Simulation summary

[HSE06+D3] RuB2-type osmium diboride: compression modulus = 358 GPa; vs lab value: bulk modulus 365 GPa (X-ray diffraction under pressure)
[AM05] niobium tin carbide MAX phase: compression modulus = 178 GPa; vs lab value: bulk modulus 180 GPa (MAX phase)
[BEEF-vdW, under hydrostatic pressure] iron oxychloride (FeOCl) [Pmmn]: compression modulus = 24 GPa; vs lab value: bulk modulus 45 GPa (FeOCl type, 6 K, XRD equation of state)
[r2SCAN+D3] rock salt rubidium iodide: compression modulus = 12 GPa; vs lab value: bulk modulus 11.09 GPa (rock salt, single crystal, 298 K, adiabatic, ultrasonic pulse)
[r2SCANh] hexagonal close-packed yttrium: compression modulus = 43 GPa; vs lab value: bulk modulus 41.3 GPa (275 K)
[PBEsol, Reuss's bound at 300 K, on the crystal relaxed again in that] rock salt potassium iodide: compression modulus = 10 GPa; vs lab value: bulk modulus 11.7 GPa (rocksalt, 293 K)
[rVV10] fluorite-type strontium chloride: compression modulus = 39 GPa; vs lab value: bulk modulus 33.5 GPa (fluorite, single crystal, 300 K, adiabatic, Hill average from single-crystal elastic constants, ultrasonic pulse)
[PBE] L12 scandium trialuminide: compression modulus = 87 GPa; vs lab value: bulk modulus 91.5 GPa (L12 ordered cubic, 298 K)
[RPBE] aluminum (Al): compression modulus = 76 GPa; vs lab value: bulk modulus 76.9 GPa (face-centred cubic, literature experiment)
[BEEF-vdW] holmium manganite (HoMnO3) [P63cm]: compression modulus = 148 GPa
[r²SCAN] rock salt tantalum carbide [Fm-3m]: compression modulus = 342 GPa; vs lab value: bulk modulus 344 GPa (room-temperature experiment of Brown et al. 1966)
[r2SCANh] orthorhombic YTiO3: compression modulus = 196 GPa; vs lab value: bulk modulus 163 GPa (GdFeO3-type perovskite, isothermal, from high-pressure compression)
[RPA] magnesium oxide (MgO), on the r2SCAN structure: compression modulus = 167 GPa; vs lab value: bulk modulus 163.1 GPa (experimental value quoted from Sinogeikin and Bass)
[PBEsol] rock-salt RbF [Fm-3m]: compression modulus = 29 GPa; vs lab value: bulk modulus 26.2 GPa
[r2SCAN, Reuss's bound at 300 K] C2 Ca1 K2 O6 [R-3m]: compression modulus = 42 GPa; vs lab value: bulk modulus 48.8 GPa (single crystal, 298 K, single-crystal synchrotron XRD in helium to 6 GPa)
[BLYP] indium vanadate (InVO4) [Cmcm]: compression modulus = 75 GPa; vs lab value: bulk modulus 69 GPa (powder, synchrotron X-ray diffraction in a diamond-anvil cell)
[HSEsol] cubic Sc2O3 [Ia-3]: compression modulus = 193 GPa; vs lab value: bulk modulus 189 GPa (powder, equation of state)
[RPBE] thallium chloride (TlCl) [Pm-3m]: compression modulus = 15 GPa; vs lab value: bulk modulus 23.6 GPa
[SCAN] ytterbium titanate (Yb2Ti2O7) [Fd-3m]: compression modulus = 208 GPa; vs lab value: bulk modulus 219 GPa (high-pressure X-ray diffraction)
[PBEsol, Reuss's bound at 300 K, on the crystal relaxed again in that] cubic sodium chlorate: compression modulus = 20 GPa; vs lab value: bulk modulus 24.6 GPa (isothermal)
[r2SCAN+D4] paraelectric cesium dihydrogen phosphate: compression modulus = 25 GPa
[vdW-DF3-opt2] BaV2O6·H2O [P212121]: compression modulus = 35 GPa
[vdW-DF3-opt2] zinc blende aluminum phosphide: compression modulus = 85 GPa; vs lab value: bulk modulus 95 GPa
[vdW-DF-cx, Reuss's bound, as under hydrostatic pressure] CdI2-type cobalt(II) bromide: compression modulus = 20 GPa; vs lab value: bulk modulus 24.9 GPa
[HSEsol] 1T-TiSe2 [P-3m1]: compression modulus = 31 GPa
[revPBE+D3] CsCl-type cesium bromide: compression modulus = 12 GPa; vs lab value: bulk modulus 15.9 GPa (single crystal, 260 K, from single-crystal elastic constants)
[rev-vdW-DF2, Reuss's bound, as under hydrostatic pressure] hexagonal lanthanum oxide: compression modulus = 113 GPa; vs lab value: bulk modulus 102 GPa (powder, high-pressure X-ray diffraction)
[r2SCANh] boron nitride (BN) [F-43m]: compression modulus = 401 GPa; vs lab value: bulk modulus 387 GPa (cubic)
[PET-OMAD, Reuss's bound at 300 K, on a structure that the potential relaxed and DFT didn't] rock salt calcium selenide [Fm-3m]: compression modulus = 48 GPa; vs lab value: bulk modulus 51 GPa
[PBE0] wurtzite ZnS [P63mc]: compression modulus = 76 GPa; vs lab value: bulk modulus 76 GPa (single crystal)
[r2SCAN0] rhombohedral antimony: compression modulus = 34 GPa; vs lab value: bulk modulus 39.7 GPa
[PBE] cobalt ferrite (CoFe2O4) [Imma]: compression modulus = 171 GPa; vs lab value: CoFe2O4 (alloy, Fd-3m): bulk modulus 176.1 GPa (synchrotron X-ray diffraction in He or Ne)